| crystal | space group | case | method | mean atomic volume [Å^3/atom] | lab value |
|---|---|---|---|---|---|
| Fe5Ga3Ge2 | No. 123 | - | r²SCAN | 13.4 | - |
| Fe5Co4Ge | R-3m | - | r²SCAN | 11.4 | - |
| KAs | No. 19 | - | r²SCAN | 31.4 | volume 34.11 Å³/atom (diffraction) |
| Ti6TlSb | No. 200 | - | r²SCAN | 18.0 | - |
| SrV2O5 | No. 59 | - | r²SCAN+U+rVV10 | 13.0 | - |
| NbFeSi | No. 62 | spin polarization neglected | r²SCAN | 13.3 | - |
| MgHgPb2As4 | No. 82 | - | r²SCAN+rVV10 | 29.2 | - |
| Ni2Ge | P63/mmc | - | r²SCAN | 11.5 | - |
| La3SiTe2 | No. 70 | - | r²SCAN+rVV10 | 32.8 | - |
| GdNi2Ga | Pmma | - | r²SCAN | 16.3 | - |
| InV2O6 | No. 12 | - | HSE | 11.5 | - |
| Heusler MgNi2In | Fm-3m | - | GGA-PBEsol | 14.2 | - |
| K6SrBr8 | Fm-3m | - | r²SCAN | 38.5 | - |
| Ag6ZnAl | P-6m2 | - | r²SCAN | 16.5 | - |
| monoclinic yttrium oxide hydroxide | - | - | r²SCAN | 11.0 | - |
| TlSe-type InGaSe2 | - | - | r²SCAN+rVV10 | 25.4 | - |
| MgPd8 | No. 139 | - | r²SCAN | 15.0 | - |
| MgZn3S4 | P-43m | - | r²SCAN+rVV10 | 20.1 | - |
| LaRhIn | P-62m | - | GGA-PBEsol | 22.4 | - |
| chalcopyrite TlCuSe2 | - | - | r²SCAN | 25.7 | volume 24.81 Å³/atom (diffraction) |
| Zr5Mo | No. 12 | - | r²SCAN | 21.8 | - |
| Ba2CaP2 | No. 72 | - | r²SCAN+rVV10 | 33.1 | - |
| Th3TlC2 | No. 194 | - | r²SCAN | 23.6 | - |
| KSbS2 | No. 15 | - | r²SCAN | 29.9 | - |